DFT results

[HISS] Sn4TiSe10 (space group C2/m), free-standing 2D crystal, 2 ML: computed band gap = 1.0 eV
[DFT-PBEsol] B2 cobalt aluminide: lattice constant a = 2.830 Å [experimental value: a = 2.86 Å]
[hybrid DFT (HSE06)] AgAu2Pd9 (space group P4/mmm): density of states within about 0.4 eV of the Fermi level = 0.761 states/eV per atom
[DFT (r2SCAN)] Pt2Rh5(001) surface (space group I4/mmm), 13.4 Å thick layer: mean distance to the nearest neighbour = 2.680 Å, distance between the film's outermost nuclei = 11.31 Å, shortest distance between two atoms = 2.663 Å
[DFT (r2SCAN)] Al4Ba2Si3Ge (space group C222): lattice constant a = 6.649 Å, lattice constant b = 6.703 Å, lattice constant c = 9.986 Å
[DFT (r2SCAN)] CdZr (space group P4/nmm): lattice constant a = 3.114 Å, lattice constant c = 9.003 Å [experimental value: a = 3.124, c = 8.75 Å (B11)]
[BLYP] MoW2Ta3 (space group P4/mmm): density of states within about 0.4 eV of the Fermi level = 0.747 states/eV per atom
[HISS] B19 MoRh (space group Pmma), (001) surface, 9.6 Å film: density of states within about 0.2 eV of the Fermi level = 0.747 states/eV per atom